Calculated properties

Compound	Symmetry	System	Theory	Volume per atom [Å³/atom]	lab value
Pd	Fm-3m	-	PBE	15.4	volume = 14.75 Å³/atom (diffraction)
AgCuTiW	P4mm, no. 99	-	MACE-MPA-0 (machine-learned potential)	15.6	-
antifluorite Li2S	-	-	PET-MAD-S 1.6+D3(BJ) (machine-learned potential)	14.9	volume = 15.62 Å³/atom (diffraction)
3C-CSi	F-43m, no. 216	-1% uniaxial strain parallel to [001]	Tersoff (force field)	10.3	unstrained CSi (F-43m): volume = 10.35 Å³/atom (diffraction)
HfPdSi	F-43m	-	r2SCAN	18.4	HfPdSi (Pnma): volume = 16.05 Å³/atom (diffraction)
rock-salt MgSe	-	-	PBE	20.9	-
body-centered tetragonal In	-	under 0.5 GPa	PBE	27.1	In (I4/mmm) at ambient pressure: volume = 26.02 Å³/atom (diffraction)
ordered CdS0.5Se0.5	P-4m2, no. 115	(001)-plane biaxial strain: -1.6%	PBEsol	26.2	-
TiSiC2	P-4m2	-2% biaxial strain in the (110) plane	rSCAN	11.5	-
CN2Sn	R-3m, no. 166	-	SevenNet-0 (machine-learned potential)	17.0	-
2H-S2Sn	-	under 1.5 GPa	PET-OMat-S+D3(BJ) (machine-learned potential)	21.6	-
wurtzite ZnS	P63mc	+1.6% uniaxial strain along [0001]	Stillinger-Weber (force field)	19.8	unstrained ZnS (P63mc): volume = 19.81 Å³/atom (diffraction)
akimotoite (MgSiO3)	R-3	at 6 GPa	PBE	8.8	MgSiO3 (R-3) at ambient pressure: volume = 8.75 Å³/atom (diffraction)
CsCl-type MoTa	-	-	PBEsol	16.3	-
TlBiS2	R-3m	at 6 GPa	LAK	26.0	TlBiS2 (R-3m) at ambient pressure: volume = 26.59 Å³/atom (295 K, diffraction)
AsB2N	P-4m2, no. 115	-	PET-OMat-S (machine-learned potential)	9.7	-
antifluorite Li2Se	Fm-3m, no. 225	under 2 GPa	PBEsol	16.9	Li2Se (Fm-3m) at ambient pressure: volume = 18.05 Å³/atom (diffraction)
D022 Al3Ti	-	+0.8% uniaxial strain parallel to [001]	PET-MAD-S 1.6 (machine-learned potential)	15.7	-
PbS	F-43m	-	PET-OMAD-S (machine-learned potential)	34.8	PbS (Fm-3m): volume = 25.91 Å³/atom (150 K, diffraction)
h-NSc	P63/mmc, no. 194	-	PET-OMAD-S (machine-learned potential)	13.1	NSc (Fm-3m): volume = 11.39 Å³/atom (diffraction)
β-Sn	-	-	LDA	26.0	volume = 27.05 Å³/atom (diffraction)
rock-salt CZr	Fm-3m, no. 225	under 4 GPa	PBE	12.8	CZr (Fm-3m) at ambient pressure: volume = 12.98 Å³/atom (298 K, diffraction)
Nb2Ru3Ti	P4/mmm, no. 123	-	PET-OMAD-S (machine-learned potential)	15.0	-
AlB2-type B2Zr	-	-	MACE-MPA-0 (machine-learned potential)	10.4	volume = 10.18 Å³/atom (diffraction)